HSE06 hybrid DFT gives Sr2GaSbO6 (space group P4/mmm) a calculated electronic band gap of 1.79 eV. Experimentally, Sr2GaSbO6 (B-site ordered tetragonal double perovskite, I4/m) has a band gap of 3.83 eV (powder, 300 K, diffuse reflectance).